DFT results

Crystal  Symmetry  Case  expt.  Functional  Remark  Result
LiInSe₂ (lithium indium selenide)  I4₁/amd, tetragonal  substitutional Te impurity at the Se site, 1 out of 16  undoped LiInSe2 (orthorhombic, Pna21): band gap = 2.86 eV (direct)  r2SCAN+rVV10  -  computed width of the largest electronic gap close to E_F 0.455 eV; computed energy gap between occupied and unoccupied states 0.455 eV
In₃Ga₄P₆As  Imm2, orthorhombic  substitutional S impurity at the P site (site 3 of 6), 1 out of 12  -  PBEsol  -  computed width of the largest electronic gap close to E_F 0.579 eV; computed energy gap between occupied and unoccupied states 0.000 eV
Pb₃Sn₃SSe₅  P3m1, trigonal  neutral S self-interstitial, supercell of 36 atoms  -  HISS  -  computed width of the largest electronic gap close to E_F 0.803 eV; computed energy gap between occupied and unoccupied states 0.803 eV
alpha-calcium fluoride  -  substitutional O impurity at the F site, 6.25% O-doped  undoped CaF2 (Fm-3m): band gap = 12.0 eV (298 K)  r2SCAN+D4  -  computed width of the largest electronic gap close to E_F 4.958 eV; computed energy gap between occupied and unoccupied states 1.745 eV
In₆GaN₇  Imm2, orthorhombic  neutral In self-interstitial, supercell of 28 atoms  -  HSE06  -  computed width of the largest electronic gap close to E_F 0.395 eV; computed energy gap between occupied and unoccupied states 0.000 eV
Cs₂LiIrBr₆  P3̄m1, trigonal  substitutional Cl impurity at the Br site, 1 out of 18  -  DD-RSH-CAM  -  computed width of the largest electronic gap close to E_F 5.251 eV; computed energy gap between occupied and unoccupied states 5.251 eV
ordered Mg₀.₂₅Cd₀.₅Zn₀.₂₅O  P3m1, trigonal  -  -  Hartree-Fock  -  computed width of the largest electronic gap close to E_F 8.493 eV; computed energy gap between occupied and unoccupied states 8.493 eV
RhBO3  R-3c  Pt substituting for Rh, 1 in 8  -  DD-r2SCANH  -  computed width of the largest electronic gap close to E_F 1.591 eV; computed energy gap between occupied and unoccupied states 0.000 eV; total magnetization of the cell 1 μ_B; maximum local spin moment 0.562 μ_B
ordered Cd₀.₈₇₅Zn₀.₁₂₅Te  P3m1, trigonal  substitutional As impurity at the Te site (site 3 of 8), 1 out of 24  -  HSE06  doubtful  computed width of the largest electronic gap close to E_F 1.426 eV
CsMnBr₃ (cesium manganese tribromide)  P6₃/mmc, hexagonal  -  ordered moment = 3.5 μB (CsNiCl3 type, for Mn, 4.5 K)  HSE06  not the ground state  computed width of the largest electronic gap close to E_F 3.809 eV; computed energy gap between occupied and unoccupied states 3.809 eV; maximum local spin moment 4.553 μ_B
Ga₂AlAs₃  Cc, monoclinic  substitutional Sn impurity at the As site (site 3 of 3), 1 out of 24  -  WC  -  computed width of the largest electronic gap close to E_F 0.533 eV; computed energy gap between occupied and unoccupied states 0.000 eV
Cd₃Hg₃SeTe₅  P3m1, trigonal  substitutional Zn impurity at the Hg site (next to 1 Se and 3 Te), 16.7% Zn-doped  -  HSE06  -  computed width of the largest electronic gap close to E_F 0.365 eV; computed energy gap between occupied and unoccupied states 0.365 eV
CsRbAuCl  R3m  -  -  DD-RSH-CAM  -  computed width of the largest electronic gap close to E_F 4.510 eV; computed energy gap between occupied and unoccupied states 4.510 eV
LaTaN₂O  Pmc2₁, orthorhombic  neutral O self-interstitial, supercell of 40 atoms  undoped LaTaN2O (perovskite): optical gap = 2.0 eV (powder, from absorption onset wavelength, diffuse reflectance)  HSE06  -  computed width of the largest electronic gap close to E_F 1.966 eV; computed energy gap between occupied and unoccupied states 1.966 eV
Sn₃O₄ (tritin tetroxide)  P2₁/c, monoclinic  substitutional Ti impurity at the Sn site (6-fold site), 1 out of 12  Sn3O4 (P21/c): band gap = 2.46 eV (powder, nanostructure, UV-vis diffuse reflectance)  rVV10  -  computed width of the largest electronic gap close to E_F 1.915 eV; computed energy gap between occupied and unoccupied states 1.915 eV
Ga₂SSe₂  Imm2, orthorhombic  substitutional Te impurity at the Se site, 1 out of 18  -  RS-DDH  -  computed width of the largest electronic gap close to E_F 2.489 eV; computed energy gap between occupied and unoccupied states 2.489 eV
ordered In₀.₅Ga₀.₁₂₅Al₀.₃₇₅N  Cm, monoclinic  neutral In-site vacancy (site 4 of 4), supercell of 32 atoms  -  TASK  -  computed width of the largest electronic gap close to E_F 0.683 eV; computed energy gap between occupied and unoccupied states 0.683 eV
ordered Ga₀.₇₅Al₀.₂₅P₀.₈₇₅Sb₀.₁₂₅  P1, triclinic  substitutional Zn impurity at the Al site (next to 2 P and 2 Sb), 1 out of 4  -  r2SCAN+D4  doubtful  computed width of the largest electronic gap close to E_F 0.571 eV
In₄Ga₃P₇  R3m, rhombohedral  substitutional Ge impurity at the P site (site 7 of 7), 1 out of 21  -  HSE06  -  computed width of the largest electronic gap close to E_F 0.818 eV; computed energy gap between occupied and unoccupied states 0.000 eV
ordered Cd₀.₂₅Zn₀.₇₅Se₀.₂₅Te₀.₇₅  R3m, rhombohedral  -  -  r2SCAN-L  -  computed width of the largest electronic gap close to E_F 1.218 eV; computed energy gap between occupied and unoccupied states 1.218 eV
Zn6S5Se  P31m  neutral S vacancy (site 2 of 2), 36-atom cell  -  HSE06  -  computed width of the largest electronic gap close to E_F 3.047 eV; computed energy gap between occupied and unoccupied states 3.047 eV
stannite-type Cu₂ZnSiTe₄  -  -  band gap = 1.47 eV (stannite, 300 K, direct)  GW (G0W0@r2SCAN)  -  computed width of the largest electronic gap close to E_F 0.707 eV; computed energy gap between occupied and unoccupied states 0.707 eV
Rb₂OsF₂Cl₄  C2/m, monoclinic  neutral Rb self-interstitial, supercell of 36 atoms  -  HSE06  doubtful  computed width of the largest electronic gap close to E_F 1.062 eV
Sr₃Al₂Ge₄  C2/m, monoclinic  substitutional Tl impurity at the Al site, 1 out of 6  -  M08-HX  doubtful  computed width of the largest electronic gap close to E_F 0.855 eV; computed energy gap between occupied and unoccupied states 0.855 eV
InGaN2  Pm  Cd substituting for Ga (site 2 of 3), 1 in 6  In0.5Ga0.5N (alloy, wurtzite, P63mc): band gap = 1.75 eV (film, 295 K, optical absorption)  HSE06  -  computed width of the largest electronic gap close to E_F 0.907 eV; computed energy gap between occupied and unoccupied states 0.000 eV
diamond-cubic germanium  -  -  -  r2SCAN+rVV10  -  computed width of the largest electronic gap close to E_F 0.448 eV; computed energy gap between occupied and unoccupied states 0.448 eV
ordered In₀.₆₂₅Al₀.₃₇₅P₀.₃₇₅As₀.₆₂₅  Pm, monoclinic  neutral P-site vacancy (next to 1 Al and 3 In), supercell of 32 atoms  -  HSE06  -  computed width of the largest electronic gap close to E_F 0.257 eV; computed energy gap between occupied and unoccupied states 0.000 eV
MgZn3SeTe3  Cm  neutral Zn vacancy (next to 4 Te), 32-atom cell  -  HSE06  -  computed width of the largest electronic gap close to E_F 1.717 eV; computed energy gap between occupied and unoccupied states 0.000 eV
ordered Cs₀.₅K₀.₅ClF  I4mm, tetragonal  substitutional Ba impurity at the Cs site, 1 out of 5  -  r2SCAN  -  computed width of the largest electronic gap close to E_F 1.405 eV; computed energy gap between occupied and unoccupied states 1.405 eV
CsAu₃S₂  P3̄m1, trigonal  neutral Cs-site vacancy, supercell of 36 atoms  -  HSE06  -  computed width of the largest electronic gap close to E_F 2.937 eV; computed energy gap between occupied and unoccupied states 0.000 eV
CoSb₂O₆ (cobalt antimonate)  P3̄1m, trigonal  -  CoSb2O6 (P42/mnm): optical gap = 1.82 eV (powder, UV-visible spectroscopy), ordered moment = 3.3 μB (for Co, give or take 0.2, extrapolated to 0 K, by neutron diffraction)  B3PW91  not the ground state  computed width of the largest electronic gap close to E_F 3.167 eV; computed energy gap between occupied and unoccupied states 3.167 eV; maximum local spin moment 2.757 μ_B
MgZn2Te3  P21  Cd substituting for Zn (site 1 of 2), 1 in 8  -  LDA  -  computed width of the largest electronic gap close to E_F 1.402 eV; computed energy gap between occupied and unoccupied states 1.402 eV